With HSE, we obtain for Co3CuAl2 [P4mm] (remark: doubtful: the cell isn't fully relaxed) a V/N of 12.6 Å^3/atom.

Calculations on Y3Au3Ag3Al2Ga [Imm2, #44] with GGA-PBEsol yield a V/N of 19.1 Å^3/atom.

With SevenNet-0 (machine-learned potential), we obtain for Sc2NiAg [P4/mmm, #123] a V/N of 18.2 Å^3/atom.

Calculations on PtAl3 [Pmmn, #59] with PET-OMAD-S (machine-learned potential) yield a V/N of 15.5 Å^3/atom.

Calculations on Sr4ZnIn [P4/mmm, #123] (ε_[001] = -1.2%, uniaxial) with r²SCAN yield a V/N of 38.8 Å^3/atom.

With MS2, we obtain for Li2TiF6 [P-31m, #162] a V/N of 10.0 Å^3/atom. In the lab, Li2TiF6 (P42/mnm) shows a volume of 10.64 Å³/atom (diffraction).

Calculations on BeMgSn2As4 [I-4] with r²SCAN yield a V/N of 24.8 Å^3/atom.

Calculations on Mg3CdTe4 [P-43m, #215] with TM yield a V/N of 33.4 Å^3/atom.

Calculations on rocksalt LaSe with AM05 yield a V/N of 27.8 Å^3/atom. When LaSe (Fm-3m) is measured, the volume is 27.82 Å³/atom (diffraction).

Calculations on MgCd2Te3 [Cc, #9] with LDA yield a V/N of 33.4 Å^3/atom.

With r²SCAN, we obtain for CaMg2Ga2 [I4/mmm, #139] a V/N of 22.5 Å^3/atom.

With SOGGA, we obtain for Ru2CuAl3 [Cmmm, #65] (pressurized to 5 GPa) a V/N of 12.7 Å^3/atom.